Computed values

WC gives Y₃AuZn₂ (space group P3̄m1, No. 164) a theoretical VBM–CBM gap of 0.0 eV.
WC predicts that Pt₅Pb (space group Cmmm, No. 65) has a theoretical VBM–CBM gap of 0.0 eV.
LDA predicts that ZrRu4Si3 (space group P4/mmm) has an electronic density of states near the Fermi level (within about 0.2 eV) of 0.223 states/eV per atom.
PET-OMAD-S+D3(BJ) (machine-learned potential) predicts that Sn3S2Se4 (space group P-3m1) (+1.5% biaxial strain in the (0001) plane) (remark: doubtful: it relaxed to a cell whose proportions differ from the given one's by over 8%) has a lowest zone-center optical phonon frequency (negative if imaginary) of 34.76 cm^-1.
HLE16 gives TiSnPtS6 (space group R3) (remark: doubtful) an effective mass of electrons of 1.96 m0.
r2SCAN+rVV10 gives Co₃RuGeSi₃ (space group R3, No. 146) a net magnetic moment μ of 0.2 μB per atom.
PET-OMat-S (machine-learned potential) gives Y₄ZnGa₃ (space group P4/mmm, No. 123) a lowest zone-center optical phonon frequency (negative if imaginary) of 62.98 cm^-1.
vdW-DF-cx predicts that RuSi (space group C2/m, No. 12) has an electronic density of states near the Fermi level (within about 0.2 eV) of 0.977 states/eV per atom and a mean Fermi speed of 2.940 10⁵ m/s.
r2SCAN gives KBeSb (space group P63/mmc) a V/N of 28 A^3/atom.
r2SCAN gives PMCA Cu₂ZnSnS₄ an a of 5.405 Å, a unit-cell parameter c of 5.424 Å, a density of 4.605 g/cm³, a nearest-neighbor distance averaged over all atoms of 2.320 Å, a minimum first-shell coordination distance d_min of Sn of 2.441 Å and a maximum first-shell bond length around tin of 2.441 Å. Experiment gives Cu2ZnSnS4 (tetragonal, I-4) a density of 4.49 g/cm³.
LDA predicts that BaMgAuAg (space group R3m, No. 160) has a formation enthalpy of -0.5 eV per atom.
PBEsol gives RbLaIn₂Cl₆ (space group R3, No. 146) (remark: without LO-TO splitting) a highest phonon wavenumber at q = 0 (without LO–TO splitting) of 240 cm^-1.
SOGGA predicts that Hg2GeSiAs4 (space group I-4) (-1% uniaxial strain along [001]) has a V/N of 24 A^3/atom.
GAM gives IrAl7 (space group Pmmm) a V/N of 15 A^3/atom.
MACE-MPA-0 (machine-learned potential) predicts that ordered Ru₃ZnSi₀.₅Ge₁.₅ (space group I4mm, No. 107) has a θD^el of 410.0 K.
PBEsol predicts that ScRh₂NiB (space group P4/mmm, No. 123) has a formation enthalpy of -0.7 eV per atom.
r2SCAN predicts that Co₄Si (space group I4/m, No. 87) (-1.5% uniaxial strain along [001]) has an average transverse strain of 0.559 %.
PBEsol gives InGa₃BAs₅ (space group R3m, No. 160) a formation enthalpy of -0.1 eV per atom.
PET-MAD-S 1.6 (machine-learned potential) predicts that Hg₇Se₂Te₅ (space group R3m, No. 160) (remark: without LO-TO splitting) has a highest phonon wavenumber at q = 0 (without LO–TO splitting) of 160 cm^-1.
r2SCAN gives ScCu₂YO₄ (space group P3̄m1, No. 164) a density of 4.804 g/cm³, a nearest-neighbor distance averaged over all atoms of 1.911 Å, an a of 3.381 Å, a unit-cell parameter c of 11.35 Å and an average distance from the Y site to its 6 nearest neighbors of 2.240 Å.
PBEsol gives Hf3GeO8 (space group P-43m) a B0 of 248 GPa.
r2SCAN gives In₄NAs₃ (space group P3m1, No. 156) (at 4.5 GPa) a lowest zone-center optical phonon frequency (negative if imaginary) of 28.02 cm^-1.
r2SCAN predicts that MgPdF6 (space group Fm-3m) has a V/N of 14 A^3/atom. As measured, MgPdF6 (R-3) has a volume of 12.06 Å³/atom (diffraction).
PET-OMAD-S (machine-learned potential) predicts that HfAuIn (space group F4̄3m, No. 216) has a formation enthalpy of -0.4 eV per atom.
r2SCAN predicts that HfV₅C₃N₃ (space group P3m1, No. 156) has a density of 7.623 g/cm³, a nearest-neighbor distance averaged over all atoms of 2.062 Å, an a of 2.892 Å, a unit-cell parameter c of 15.38 Å and an average distance from the V site to its 6 nearest neighbors of 2.079 Å.
LDA predicts that Au₂Ag₃ (space group I4/mmm, No. 139) (at 3 GPa) has a lowest zone-center optical phonon frequency (negative if imaginary) of 96.10 cm^-1.
r2SCAN gives KLi₂Bi (space group Pmmn, No. 59) a formation enthalpy of -0.6 eV per atom.
MVS predicts that ordered Mo₀.₇₅W₀.₂₅O₃ (space group Pm, No. 6) (remark: doubtful) has an orientationally averaged effective hole mass (harmonic average) of 1.498 m0.
PBEsol predicts that CdZn6O7 (space group R3m) (remark: without LO-TO splitting) has a highest phonon wavenumber at q = 0 (without LO–TO splitting) of 569 cm^-1.
r2SCAN predicts that Ni₃N (space group P6̄m2, No. 187) has a formation enthalpy of 0.2 eV per atom. In experiments on Ni3N (P6322), the formation enthalpy is 0.85 kJ/mol (298 K).
PET-OMat-S (machine-learned potential) predicts that La₂RhGa (space group P4/mmm, No. 123) has a V/N of 25 A^3/atom.
PET-OMat-S (machine-learned potential) gives Ge₄C (space group R3m, No. 160) (+3% biaxial strain in the (0001) plane, other dimensions held) (remark: without LO-TO splitting) a highest phonon wavenumber at q = 0 (without LO–TO splitting) of 583 cm^-1.